First-principles data

formula & symmetry & system & theory & remark & enthalpy of formation [eV per atom] & measured \\
\hline
Nb2PAsS6 & No. 8 & - & PBE+D3(BJ) & - & -0.59 & - \\
57R-SiC & R3m & - & MACE-MPA-0+D3(BJ) (machine-learned potential) & - & -0.32 & SiC (phase not stated): formation enthalpy = -15 kcal/mol (298 K) \\
In5NAs4 & Cm & - & LAK & doubtful: it includes the strain energy of another functional's geometry & -0.31 & - \\
Y2PbZrO6 & R32 & - & PBEsol & - & -2.84 & - \\
AlBP2 & - & two-dimensional (2D) nanosheet & PET-OMAD-S (machine-learned potential) & - & 0.22 & - \\
InAlPSb & Pmm2 & - & MACE-MPA-0 (machine-learned potential) & - & -0.23 & - \\
MgTi2O5 & No. 36 & - & MACE-MPA-0 (machine-learned potential) & - & -3.14 & MgTi2O5 (Cmcm): formation enthalpy = -2509 kJ/mol (298 K, NIST-JANAF thermochemical tables) \\
Ca2CuO3 & No. 71 & - & PW91 & doubtful: it includes the strain energy of another functional's geometry & -2.19 & - \\
FeAl & No. 221 & - & PBE & - & -0.26 & formation enthalpy = -50 kJ/mol (B2) \\
Sr3VCr2O9 & No. 194 & - & PBE+U & - & -2.72 & - \\
ScNbSe4 & No. 187 & - & LDA & doubtful: it includes the strain energy of another functional's geometry & -0.99 & - \\
ordered Ta0.5Nb0.5C & No. 164 & - & LDA & doubtful: it includes the strain energy of another functional's geometry & -0.67 & - \\
PtPdSi2 & No. 31 & - & r2SCAN & doubtful: it includes the strain energy of another functional's geometry & -0.61 & - \\
KZnLaH6 & No. 156 & - & MACE-MPA-0 (machine-learned potential) & - & -0.32 & - \\
Mn5FeO8 & No. 8 & - & PBE+U & - & -1.97 & - \\
W2VGe2Si4 & C2/m & - & WC & doubtful: it includes the strain energy of another functional's geometry & -0.31 & - \\
HfTi2NbSi8 & Amm2 & - & PBEsol & - & -0.62 & - \\
Ni2Cu3Al5 & No. 123 & - & PBE & - & -0.37 & - \\
In2PN & No. 115 & - & PBE & - & 0.08 & - \\
TiPtSe2Te2 & No. 6 & - & SevenNet-0 (machine-learned potential) & doubtful: it includes the strain energy of another functional's geometry & -0.63 & - \\
TaCrN2 & No. 174 & - & PBE & - & -0.59 & - \\
ordered Cd0.4Zn0.6Se0.6Te0.4 & No. 160 & - & PBEsol & - & -0.49 & - \\
MnPS3 & No. 12 & - & PET-OMat-S (machine-learned potential) & doubtful: it includes the strain energy of another functional's geometry & -0.40 & - \\
CdCo2Al2O7 & No. 15 & - & PBE+U & - & -2.15 & - \\